{"formula": "Ba3B2Cr3O12", "sg": "P-62m, hexagonal", "xc": "DFT (r2SCAN)", "net spin moment [Bohr magnetons per atom]": 0.30}
{"formula": "SeO3", "sg": "P-42_1c, tetragonal", "xc": "MACE-MPA-0+D3(BJ) (machine-learned potential)", "remark": "doubtful: it relaxed to a cell whose proportions differ from the given one's by over 8%", "cell volume per atom [A^3/atom]": 17.0, "experiment": "volume 15.32 Å³/atom (diffraction)"}
{"formula": "Zn2GeVP4", "sg": "I-4, tetragonal", "xc": "SevenNet-0 (machine-learned potential)", "remark": "without LO-TO splitting", "highest optical phonon frequency at Γ [1/cm]": 382}
{"formula": "C6N4", "sg": "Pm-3m", "xc": "DFT-LDA", "remark": "doubtful: it includes the strain energy of another functional's geometry", "energy relative to the P21/c phase [meV atom⁻¹]": -607.7}